crystal; space group; case; measured; method; theoretical band gap [eV]
WIr; P4/mmm; -; -; DFT (PBEsol); 0.00
Li3PS4; I-42m; at 2.5 GPa; -; DFT (PBEsol); 2.69
Li2Zn2GaSb; Pm; (001)-plane biaxial strain: -1.2%; -; r2SCAN+rVV10; 0.00
Mo3Sb2; R-3m; at 9 GPa; -; DFT (PBE); 0.00
germanium monosulfide; -; 2D slab, strained +2.4% along both in-plane axes; -; PBE0@PBE; 3.25
InAlPAs; Pmm2; (001)-plane biaxial strain: -1.5%; -; PBE0@PBE; 2.30
AuGaSe2; P3m1; -; -; revPBE; 0.00
Cu2O; Pn-3m; +3% biaxial strain in the (111) plane; unstrained Cu2O (cuprite, Pn-3m): band gap = 2.2 eV; PBE+D3(BJ); 0.42
gallium phosphate; I-4; -; GaPO4 (P3121): band gap = 7.1 eV; DFT (PBE); 4.52
ZrWTi2C4; R-3m; biaxially strained by +3% in the (0001) plane, cell otherwise fixed; -; revPBE; 0.00
Ba2TaRuO6; P4/mmm; ε = -3% along [100], all other strain components zero; -; r2SCAN meta-GGA; 0.00
Ta2O5; Pmm2; +1.5% shear strain between [100] and [001]; unstrained Ta2O5 (phase not stated): band gap = 4.0 eV; DFT (PBE); 1.93